DFT results

We ran r²SCAN+D3(BJ) on C2H6N10O2 (P-1) (at 4.5 GPa) (remark: doubtful: two programs disagree under rVV10) and found that its me* is 2.67 mₑ. When Zn4O3S (I-42m) (under uniaxial strain of -1.6% in the [110] direction) is calculated with HSE06, the theoretical lowest direct band-gap energy E_dir is 2.255 eV, the mh* (harmonic average over directions) is 0.630 mₑ, the strain energy is 1.413 meV atom⁻¹ and the stress along the uniaxial loading direction (positive for tension) is -1.902 GPa. When Ba2Ag3Se2S2 (I4/mmm) is calculated with PET-MAD-S 1.6 (machine-learned potential), the E_f is -1.14 eV/atom. We ran MVS on Ag2MnSeO6 (R3) (↑↑↓) and found that its largest atomic spin magnetic moment is 3.071 Bohr magnetons. We ran SevenNet-0 (machine-learned potential) on Li2YScS4 (P2/m) (remark: without LO-TO splitting) and found that its maximum zone-center phonon frequency (no LO-TO splitting) is 313 1/cm. When RbCrSe2O8 (P-3) is calculated with PBEsol, the volume per atom is 15.2 Å³ per atom. We ran r²SCAN on CdRhSi2 (P4/nmm) and found that its density is 7.025 g/cm3, its average nearest-neighbour interatomic distance is 2.524 Å, its lattice constant a is 3.685 Å, its lattice parameter c is 9.450 Å and its average Cd-site bond length (13 nearest neighbors) is 2.990 Å. We ran PET-OMat-S (machine-learned potential) on Gd2Ag2In (P4/mbm) (at the lattice parameters of Gd2Ni2In) and found that its Hill shear modulus is 29.31 GPa, its polycrystalline Young's modulus (Hill) is 81.20 GPa, its single-crystal elastic constant C11 is 158.8 GPa, its single-crystal elastic constant C12 is 79.98 GPa, its single-crystal elastic constant C13 is 114.9 GPa and its single-crystal elastic constant C33 is 123.7 GPa. When SiO2 (P212121) (under biaxial strain of +0.5% in the (001) plane) is calculated with MACE-MPA-0 (machine-learned potential), the volume per atom is 15.7 Å³ per atom. In experiments on unstrained SiO2 (P212121), the volume is 15.57 Å³/atom (diffraction). We ran r²SCAN on Mg5Co6Al (Immm) and found that its average DOS within approximately ±0.4 eV of the Fermi level is 0.547 states/eV per atom, its spin polarisation near the Fermi level is -38.04 %, its Hill shear modulus is 46.23 GPa, its polycrystalline Young's modulus (Hill) is 116.8 GPa, its largest atomic spin magnetic moment is 1.638 Bohr magnetons and its Poisson's ratio (Hill) is 0.263. When In2CuTiS4 (Amm2) is calculated with TASK, the theoretical band-gap energy is 0.00 eV. We ran LDA on C4H6N2Te2Ge (Pmmn) (external pressure of 1 GPa) and found that its theoretical lowest direct band-gap energy E_dir is 2.336 eV. When ScBr2I (C2/m) is calculated with RS-DDH, the theoretical band-gap energy is 4.28 eV. We ran r²SCAN on Rh2Pd3 (R-3m) (+1.6% uniaxial strain along [1-100]) and found that its average transverse strain is -0.513 %. We ran r²SCAN on Ni3AgCuGa3 (Pmm2) (+1.5% biaxial (100) strain at constant perpendicular cell length) and found that its average nearest-neighbour interatomic distance is 2.475 Å, its shortest Ga nearest-neighbour distance is 2.447 Å and its maximum first-shell bond length around gallium is 2.895 Å. We ran HSE06 on Ga3B3P2Sb4 (Cm) (remark: doubtful: it includes the strain energy of another functional's geometry) and found that its E_f is 0.02 eV/atom. When BaCo6As2 (P4/mmm) (under biaxial strain of +0.8% in the (001) plane) is calculated with r²SCAN, the net magnetic moment μ is 1.09 Bohr magnetons per atom. We ran PBEsol on Ti4N (Cmce) (at the lattice parameters of Zr4N) and found that its average DOS within approximately ±0.2 eV of the Fermi level is 0.877 states/eV per atom. When BaCu2O2 (I41/amd) is calculated with HSE06, the theoretical band-gap energy is 2.68 eV. We ran HSE06 on Sr2FeNbO6 (C2/m) (+1.2% uniaxial strain along [010]) (remark: not the ground state) and found that its maximum first-shell bond length around iron is 2.027 Å and its average transverse strain is -0.298 %. We ran rVV10 on C2H4P4 (Cc) and found that its mh* (harmonic average over directions) is 0.905 mₑ. We ran mBEEF on PNO2F6 (C2/m) and found that its theoretical lowest direct band-gap energy E_dir is 3.796 eV. We ran PBEsol on SrFe2S6 (P-31m) and found that its volume per atom is 20.1 Å³ per atom. When SnMg2F6 (P-62m) (under uniaxial strain of +1% in the [0001] direction) is calculated with LDA, the theoretical band-gap energy is 3.76 eV. When body-centered cubic V (under biaxial strain of -2% in the (111) plane) is calculated with MACE-MPA-0 (machine-learned potential), the volume per atom is 13.2 Å³ per atom. In the lab, unstrained V (Im-3m) shows a volume of 13.83 Å³/atom (diffraction). We ran RS-DDH on wurtzite InP and found that its theoretical band-gap energy is 1.22 eV. Experimentally, InP (P63mc) has a band gap of 1.42 eV (nanostructure, 300 K, photoluminescence). We ran PBEsol on CoNi3Al4 (P4/mmm) and found that its lowest Γ-point phonon frequency excluding acoustic modes (imaginary reported as negative) is 143.9 1/cm. We ran SOGGA on TaWMo4RuIr (Pmm2) (remark: doubtful: it includes the strain energy of another functional's geometry) and found that its E_f is -0.07 eV/atom. When Ca2SbI (P3m1) is calculated with PET-OMat-S+D3(BJ) (machine-learned potential), the E_f is -1.33 eV/atom. We ran PBEsol on Sc2S3 (Fddd) (+1.6% strain along the [001] axis, no transverse cell relaxation) and found that its mh* (harmonic average over directions) is 0.481 mₑ, its strain energy is 2.014 meV atom⁻¹ and its stress along the uniaxial loading direction (positive for tension) is 1.933 GPa. We ran PBEsol on PbTaNbO6 (P-1) (P-1 configuration, 33% heteroatomic pairs) (remark: doubtful: it relaxed to a cell whose proportions differ from the given one's by over 8%) and found that its configurational energy (Cm ordering taken as zero) is -0.172 meV atom⁻¹. When Sc3Ti3FeBiSb (P-6) is calculated with r²SCAN, the theoretical band-gap energy is 0.00 eV.